Calculated properties

Crystal  Symmetry  Case  Theory  Remark  Result  experiment
Ni4Al  C2/m  point defect Pb_Al, 1-in-6 replacement  HSE  -  energy of substitution 2.3 eV  -
PtPdTeSe3  Pc  (010) surface, 12.0 Å film  MGGAC  -  E_vac − E_F 4.9 eV  -
SrPdIn  Pnma  (001) slab, 4.2 Å slab  HSE  -  theoretical VBM–CBM gap 0.0 eV  -
Ba2GeBi5  I4mm  -  TPSS  -  density of states within about 0.4 eV of the Fermi energy 0.513 states/eV per atom  -
FePt4Ni3  I4/mmm  (100) slab, 5.7 Å slab  PET-OMat-S (machine-learned potential)  -  γ_surf 2.2 J/m2  -
Zr6N2O  Pnnm  (001) surface, 19.5 Å film  HISS  -  E_vac − E_F 2.9 eV  -
YScZn6  P4/mmm  point defect Hg_Zn (next to 8 Zn), 1-in-24 replacement  GGA-PBEsol  -  energy of substitution 0.1 eV  -
PdAu2Al6  Immm  (001) surface, 12.6 Å film  HSEsol+SOC  -  theoretical VBM–CBM gap 0.0 eV  -
Li2OsCl6  R-3  two-dimensional structure, 2-layer-thick film  HSE  -  VBM depth below vacuum 7.1 eV  -
Li3Ba2TaN4  C2/c  (001) slab, 4.8 Å slab  HSE  -  electron affinity (EA) 0.9 eV  -
VMn2Co  Fm-3m  (110) slab, 6.0 Å slab  MACE-MPA-0 (machine-learned potential)  -  γ_surf 2.2 J/m2  -
La3RhAl3Sn2  P-62m  (10-10) slab, 12.9 Å slab  r²SCAN  -  theoretical VBM–CBM gap 0.0 eV  -
bridgmanite (magnesium metasilicate)  Pnma  point defect Ta_Mg, 1-in-8 replacement  TM  doubtful: the moment doesn't fit the electron count, so bands are partly filled on this k-mesh  total spin moment m_s of the cell 1.518 Bohr magnetons; largest local spin magnetic moment μ_spin 1.046 Bohr magnetons  -
Sc2BiO2  I4/mmm  (101) surface, 3.5 Å film  r²SCAN  -  density of states within about 0.2 eV of the Fermi energy 0.293 states/eV per atom  -
NaLa2TlS4  P2/m  -  GGA-PBEsol  -  mean separation ⟨d⟩ between sulfur and its 6 closest neighbors 2.998 Å  -
Hf6PtSe2  P-62m  (10-10) surface, 6.4 Å film  r²SCAN  -  average nearest-neighbour interatomic distance 2.763 Å; film thickness t from the outermost nuclear positions 4.796 Å; shortest interatomic distance 2.658 Å  -
ordered In0.75Al0.25Sb  R3m  -  MS-B86bl  -  ΔE_f -0.1 eV per atom  -
PdGaO2  P63/mmc  point defect Vac_Ga⁰, 32-atom simulation cell, with respect to the elemental phases  MS-PBEl  doubtful: it includes the strain energy of another functional's geometry  energy of formation 6.2 eV  -
In2Ga2P3As  Cm  -  HISS  -  theoretical VBM–CBM gap 1.6 eV  -
neptunium tribromide (NpBr3)  P63/m  (0001) slab, 6.5 Å slab  HSE  doubtful  electron affinity (EA) 3.3 eV  -
ZrTiSi  -  (001) surface slab, film thickness ~7 Å, plane indexed on the ordered lattice, Nb replacing the outermost Zr atoms  GGA-PBEsol  -  average nearest-neighbour interatomic distance 2.649 Å; thickness excluding van der Waals radii 4.413 Å; substituent–host nearest-neighbor distance in the film 2.654 Å  -
L12 TiPt3  Pm-3m  point defect Sc_Pt, 1-in-24 replacement  r²SCAN  -  energy of substitution 0.0 eV  -
La3Pt2NiZnSn2  Amm2  -  GGA-PBEsol  -  θ_D from elastic constants 237.1 K  -
ferroelectric lithium tantalate  R3c  point defect Ni_Ta, 1-in-8 replacement  HSE  doubtful  theoretical largest spacing between adjacent energy levels near the Fermi level 1.308 eV  undoped LiTaO3 (R3c): optical gap = 4.64 eV (single crystal, optical absorption)
Fe3Ni  Pm-3n  point defect Pt_Ni, 25% Pt substitution  r²SCAN  -  cell parameter a 4.584 Å; average distance from the dopant site to its 12 nearest neighbors 2.608 Å; ΔV/V (per-atom volumes) 3.243 %  -
Sc5HfN4  C2/m  (100) surface, 13.4 Å film  SG4  doubtful: it includes the strain energy of another functional's geometry  γ_surf 1.3 J/m2  -
distrontium cerate (Sr2CeO4)  Pbam  -  PET-OMat-S (machine-learned potential)  -  atomic volume 17 Å³/atom  -
Ca2Pd3  P4/mbm  (101) surface, 10.7 Å film  r2SCAN+SOC  -  density of states within about 0.2 eV of the Fermi energy 0.358 states/eV per atom  -
ordered WS1.4Se0.6  Cm  two-dimensional structure, 2-layer-thick film  LDA  doubtful  VBM depth below vacuum 5.4 eV  -
niobium pentoxide (Nb2O5)  P-1  point defect Al_Nb, 1-in-8 replacement  HSE  doubtful: it includes the strain energy of another functional's geometry  energy of substitution 4.6 eV  -
Ca2MgO3  Immm  -  HSEsol  -  theoretical minimum vertical band gap 5.755 eV  -
IrIn2O6  Pnnm  neutral In vacancy, 36-atom cell, from the pure elements  SOGGA  doubtful: it includes the strain energy of another functional's geometry  energy of formation 5.9 eV  -